Si1 Ti3 [Pm-3m, No. 221]; DFT (PBE); atomic volume: 15.7 Å³ per atom
chalcopyrite LiInTe2 [I-42d, No. 122]; r²SCAN+rVV10; atomic volume: 32.7 Å³ per atom
Cl2 O3 Po1 Zn2 [Pnma, No. 62]; r²SCAN+rVV10; atomic volume: 17.5 Å³ per atom
KNaAs2H4 [C2]; r²SCAN+rVV10; atomic volume: 18.1 Å³ per atom
ThAs2 [P4/nmm]; DFT-LDA; atomic volume: 22.9 Å³ per atom; vs expt.: volume = 23.86 Å³/atom (diffraction)
Ga3 Sc1 Zn2 [P-3m1, No. 164]; DFT (r2SCAN); atomic volume: 16.2 Å³ per atom
Ba1 Li2 Mg2 Si2 [R-3m, No. 166]; r²SCAN+rVV10; atomic volume: 22.3 Å³ per atom; vs expt.: volume = 22.52 Å³/atom (293 K, diffraction)
Dy1 N2 Nb1 [P6_3/mmc, No. 194]; DFT (r2SCAN); atomic volume: 12.2 Å³ per atom
ThSb [Pm-3m]; DFT (r2SCAN); atomic volume: 29.1 Å³ per atom; vs expt.: ThSb (Fm-3m): volume = 31.52 Å³/atom (diffraction)
Ti4MoRuB4 [P4/m]; DFT (r2SCAN); atomic volume: 11.2 Å³ per atom
Au1 Ga1 [P2_13, No. 198]; DFT (r2SCAN); atomic volume: 19.0 Å³ per atom; vs expt.: Au1 Ga1 (Pnma): volume = 17.14 Å³/atom (diffraction)
Be1 Ru2 Zr1 [Fm-3m, No. 225]; DFT-LDA; atomic volume: 13.6 Å³ per atom